{"compound": "Zn2(NH2)F3", "space_group": "P2221", "method": "r2SCAN+rVV10", "bulk modulus [GPa]": 24}
{"compound": "4Hb-tantalum disulfide", "method": "r2SCAN+rVV10", "highest plasma frequency of any direction [eV]": 4.26, "difference between the highest and the lowest plasma frequency [eV]": 3.28}
{"compound": "La2Si4CN6", "space_group": "Pnma", "method": "r2SCAN+rVV10", "calculated Kane energy of the transition across the least direct gap [eV]": 0.00}
{"compound": "Ba2InO3F", "space_group": "P4/nmm", "method": "r2SCAN+rVV10", "volume [Å³ per atom]": 17.1}
{"compound": "YAu2Cd", "space_group": "Fm-3m", "method": "r2SCAN meta-GGA", "volume [Å³ per atom]": 20.8}
{"compound": "KYbIn5", "space_group": "P4/mmm", "method": "r2SCAN meta-GGA", "volume [Å³ per atom]": 31.6}
{"compound": "niobium disulfide", "space_group": "P-3m1", "method": "r2SCAN meta-GGA", "energy of formation [eV per atom]": -1.20, "experimental value": "NbS2 (phase not stated): formation enthalpy = -356 kJ/mol (298.15 K)"}
{"compound": "Sc2ON", "space_group": "R-3m", "method": "phonons alone in PBEsol, at 300 K", "mean free path of electrons at 300 K [nm]": 10.9}
{"compound": "LiB2C2", "space_group": "P-3m1", "method": "r2SCAN+rVV10", "energy of formation [eV per atom]": -0.04}
{"compound": "NiTa4Te4", "space_group": "P4/mcc", "method": "r2SCAN+rVV10", "volume [Å³ per atom]": 29.0}
{"compound": "Ba2PdO2Cl2", "space_group": "I4/mmm", "method": "r2SCAN with spin-orbit coupling", "inversion energy by r2SCAN (negative if inverted) [eV]": 0.18}
{"compound": "Ca3Au2Zn2P4", "space_group": "P-3m1", "method": "r2SCAN+rVV10", "volume [Å³ per atom]": 19.9}
{"compound": "SrGa2I4", "space_group": "C2/m", "method": "r2SCAN+rVV10", "net moment [μB per atom]": 0.00}
{"compound": "BaMgHgP", "space_group": "P4/nmm", "method": "r2SCAN+rVV10", "share of sunlight that a flat surface absorbs [%]": 60, "plasmonic quality −ε1/ε2 at 633 nm": 0.00, "reflectance at 633 nm [%]": 34}
{"compound": "NaInSe2", "space_group": "I-42d", "method": "r2SCAN meta-GGA", "volume [Å³ per atom]": 30.4, "experimental value": "NaInSe2 (R-3m): volume = 23.79 Å³/atom (diffraction)"}
{"compound": "BiZnO3", "space_group": "R-3", "system": "no spin", "method": "r2SCAN meta-GGA", "calculated least direct gap [eV]": 1.27}